{"formula": "nickel monoaluminide", "sg": "C2/m", "case": "-2% biaxial strain in the (010) plane", "xc": "DFT-LDA", "volume [Å³/atom]": 12, "expt.": "unstrained NiAl (Pm-3m): volume = 11.96 Å³/atom (diffraction)"}
{"formula": "Ca2Hg3Ge", "sg": "R-3m", "case": "+2% uniaxial strain along [11-20]", "xc": "DFT (PBEsol)", "volume [Å³/atom]": 23}
{"formula": "cubic indium mononitride", "xc": "DFT-LDA", "volume [Å³/atom]": 15, "expt.": "InN (P63mc): volume = 15.39 Å³/atom (diffraction)"}
{"formula": "CaSc2NbO6", "sg": "R32", "case": "at 9 GPa", "xc": "PET-OMat-S (machine-learned potential)", "volume [Å³/atom]": 12}
{"formula": "chalcopyrite BeSiN2", "sg": "I-42d", "case": "+1.2% uniaxial strain along [001]", "xc": "DFT (r2SCAN)", "volume [Å³/atom]": 8, "expt.": "unstrained BeSiN2 (Pna21): volume = 8.36 Å³/atom (diffraction)"}
{"formula": "B1 caesium iodide", "xc": "DFT (PBE)", "volume [Å³/atom]": 61, "expt.": "CsI (Pm-3m): volume = 47.62 Å³/atom (diffraction)"}
{"formula": "K3MnGe2O7", "sg": "C2/c", "xc": "PBE+U", "volume [Å³/atom]": 18}
{"formula": "RbTlPtI6", "sg": "F-43m", "xc": "PET-OMat-S (machine-learned potential)", "volume [Å³/atom]": 41}